Calculated properties

[PET-OMat-S (machine-learned potential)] Ti4WIn3 in P4/mmm: cell volume per atom = 18.7 Å3/atom
[r2SCAN+rVV10] Pb2CdSn2S5 in R-3m, -0.75% biaxial strain in the (0001) plane: cell volume per atom = 24.0 Å3/atom
[PET-OMat-S (machine-learned potential)] dibismuth tetroxide in C2/c: cell volume per atom = 14.9 Å3/atom [measured: volume = 13.98 Å³/atom (diffraction)]
[DFT-LDA] KRbI2O6 in Pm: cell volume per atom = 16.4 Å3/atom
[HSE12] Pd3FeAg2 in P4/mmm (remark: doubtful: it relaxed to a cell whose proportions differ from the given one's by over 8%): cell volume per atom = 15.7 Å3/atom
[HSE06 hybrid DFT] CuAl2-type Ta2Ni in I4/mcm: cell volume per atom = 15.4 Å3/atom [measured: volume = 15.69 Å³/atom (diffraction)]
[r2SCAN meta-GGA] TaPt in P4/nmm, +1.5% biaxial strain in the (100) plane: cell volume per atom = 16.9 Å3/atom
[PET-OMat-S (machine-learned potential)] Li3TeH in Pm-3m: cell volume per atom = 14.7 Å3/atom
[DFT (PBEsol)] TaSiAs in P4/nmm: cell volume per atom = 15.8 Å3/atom [measured: volume = 16.03 Å³/atom (diffraction)]
[r2SCAN meta-GGA] VAl2W3 in P4/mmm: cell volume per atom = 14.9 Å3/atom
[DFT (PBEsol)] LiRuAs in P-62m: cell volume per atom = 13.9 Å3/atom
[r2SCAN+rVV10] NiAu2Ga in Pmmm: cell volume per atom = 14.9 Å3/atom
[HSE06+D3(BJ)] PtSnTe3S in P3m1, +1% uniaxial strain along [11-20]: cell volume per atom = 24.1 Å3/atom
[PET-OMat-S (machine-learned potential)] sodium zinc antimonide in P63mc: cell volume per atom = 23.3 Å3/atom [measured: NaZnSb (P4/nmm): volume = 24.61 Å³/atom (diffraction)]
[DFT (PBEsol)] BaZn2Ni in R-3m: cell volume per atom = 21.7 Å3/atom
[DFT (PBEsol)] Ag2MnPbSe4 in I-42m (remark: doubtful: it relaxed to a cell whose proportions differ from the given one's by over 8%): cell volume per atom = 26.3 Å3/atom